Calculated properties

Formula	Symmetry	System	measured	Functional	Remark	Result
1T-nickel ditelluride	-	-	-	rMS-RPBEl	-	density of states within about 0.4 eV of the Fermi energy 0.515 states/eV per atom
HfSe3	P21/m	-1.5% biaxial strain in the (001) plane, other dimensions held	-	rVV10	-	lowest optical phonon frequency at Γ (imaginary shown as negative) 41.77 cm^-1
InAl5P3Bi3	P3m1	-	-	vdW-DF-cx	-	heat of formation -0.1 eV atom⁻¹
Cu2CdSnS2Te2	Fmm2	at 0.5 GPa	-	v2-sregTM	-	calculated band gap E$_g$ 0.0 eV
Cs$_2$CaCd$_2$Te$_4$	C2/m, no. 12	-	-	PBEsol	-	m$_h$* (harmonic average over directions) 0.468 m_e; VRH shear modulus G 12.26 GPa; Young's modulus E in the Hill approximation 30.65 GPa; Hill-averaged Poisson ratio 0.250; longitudinal sound velocity v$_l$ (polycrystalline) 2.652 km/s
Si4Ge3Sn	Cm	-	-	PBEsol	without LO-TO splitting	highest phonon wavenumber at q = 0 (without LO–TO splitting) 489 cm^-1
2H-copper aluminum oxide	P6$_3$/mmc, no. 194	+0.8% biaxial strain in the (10-10) plane	-	rigid-ion Morse (force field)	-	lowest optical phonon frequency at Γ (imaginary shown as negative) -64.66 cm^-1
Ca$_3$Li$_2$Al	P4/mmm, no. 123	-	-	PBEsol	-	density of states within about 0.2 eV of the Fermi energy 0.773 states/eV per atom; ħω_p (directional average) 4.263 eV; bare in-plane plasma frequency ω$_p$,ab 4.433 eV; ω$_p$ ∥ c 3.900 eV; product of resistivity and electron mean free path, averaged over directions 14.95 10⁻¹⁶ Ω m²; bulk resistivity × MFP, basal plane 13.72 10⁻¹⁶ Ω m²
Zn$_5$Tl$_2$S$_8$	I$\bar{4}$m2, no. 119	-	-	PBEsol	doubtful	static k value 13
magnesium telluride (MgTe)	R$\bar{3}$m, no. 166	+2% uniaxial strain along [11-20]	unstrained MgTe (F-43m): band gap 3.6 eV	DSH	-	calculated E$_g$ (direct) 3.602 eV
Ta$_2$V$_2$WFe	P4mm, no. 99	-	-	PET-OMat-S (machine-learned potential)	-	heat of formation -0.1 eV atom⁻¹
CaSnS$_2$	P4/mmm, no. 123	-1.5% biaxial strain in the (001) plane	-	SevenNet-0 (machine-learned potential)	-	E$_{strain}$ 3.644 meV/atom; average in-plane stress (tensile positive) -1.649 GPa
Hf$_2$PtS$_6$	P$\bar{3}$m1, no. 164	-	-	r²SCAN+D3(BJ)	-	average volume per atom 21 Å³/atom
KOsF6	R-3m	-	-	PBEsol	doubtful: two programs disagree under PBEsol	longitudinal sound velocity v$_l$ (polycrystalline) 2.253 km/s; transverse elastic wave velocity in the polycrystal 1.087 km/s; Debye temperature from elastic constants 145.4 K
Pt4Pd3Si	I4/mmm	+1.12% shear strain between [110] and [001]	-	HSEsol	-	density of states within about 0.2 eV of the Fermi energy 0.709 states/eV per atom; E$_{strain}$ 0.452 meV/atom; shearing stress (τ) 0.891 GPa
Lu3ScC2F4	Cm	-	-	HSE06+D3(BJ)	doubtful	m$_h$* (harmonic average over directions) 0.873 m_e
La$_2$CoRh$_2$Ni	C2/m, no. 12	+1.6% uniaxial strain along [010]	-	MACE-MPA-0 (machine-learned potential)	-	E$_{strain}$ 1.515 meV/atom; tension-positive uniaxial stress 1.694 GPa
CaHfIrAl	F$\bar{4}$3m, no. 216	-	-	vdW-DF3-opt1	-	heat of formation -0.5 eV atom⁻¹
Sc$_2$ZnSnO$_6$	R3, no. 146	-	-	PBEsol	-	heat of formation -2.6 eV atom⁻¹
Cs$_2$BaSrCl$_6$	P4/m, no. 83	-	-	PBEsol+D3	-	average volume per atom 36 Å³/atom
NiCuAl	Imm2, no. 44	on the lattice of PtCuAl	-	PBEsol	-	resistivity ρ at 300 K 11 μΩ cm
Ta$_5$Ru	Cmmm, no. 65	-	-	PBEsol	without LO-TO splitting	highest phonon wavenumber at q = 0 (without LO–TO splitting) 201 cm^-1
Ti$_2$TaWC$_4$	P2/m, no. 10	-	-	PET-OMat-S (machine-learned potential)	-	VRH shear modulus G 181.9 GPa; Young's modulus E in the Hill approximation 450.1 GPa; Hill-averaged Poisson ratio 0.237; longitudinal sound velocity v$_l$ (polycrystalline) 7.253 km/s; transverse elastic wave velocity in the polycrystal 4.258 km/s; Debye temperature from elastic constants 641.4 K
Ac$_2$SeSBr$_2$	P$\bar{4}$m2, no. 115	-	-	LDA (VWN)	-	m$_h$* (harmonic average over directions) 0.798 m_e
BaAu2O2	I41/amd	-	-	r2SCAN	-	one-third of the trace of the high-frequency dielectric tensor 5.897; static refractive index n(0) averaged over directions 2.428
15R-zinc sulfide	-	-	ZnS (zincblende, F-43m): band gap 3.68 eV (300 K)	LDA	doubtful: a label or description may not fit the structure that was computed	calculated E$_g$ (direct) 1.968 eV
Fe$_8$Ga$_2$AlZn	P$\bar{1}$, no. 2	-	-	LDA	doubtful: it includes the strain energy of another functional's geometry	energy relative to the composition-weighted average of Fe$_4$GaAl and Fe$_4$GaZn in their C2/m forms -5.399 meV/atom
Ca$_2$MgNAs	P4/mmm, no. 123	-	-	optPBE-vdW	-	single-crystal elastic constant C44 60.69 GPa; Hill-averaged Poisson ratio 0.176; longitudinal sound velocity v$_l$ (polycrystalline) 6.614 km/s; transverse elastic wave velocity in the polycrystal 4.149 km/s; Debye temperature from elastic constants 504.9 K
InGa2AlSb4	C2/m	-	-	PBEsol	without LO-TO splitting	highest phonon wavenumber at q = 0 (without LO–TO splitting) 221 cm^-1
Sc$_2$Co$_3$Ga	R$\bar{3}$m, no. 166	-0.5% uniaxial strain along [1-100]	-	HSE06	-	density of states within about 0.2 eV of the Fermi energy 0.464 states/eV per atom; E$_{strain}$ 0.172 meV/atom; tension-positive uniaxial stress -0.750 GPa
KCe$_2$FeO$_6$	R$\bar{3}$, no. 148	-	-	PBEsol	-	K$_0$ 65 GPa
MgSc$_2$C$_2$	P$\bar{3}$m1, no. 164	-	-	r2SCAN	-	density of states within about 0.2 eV of the Fermi energy 0.045 states/eV per atom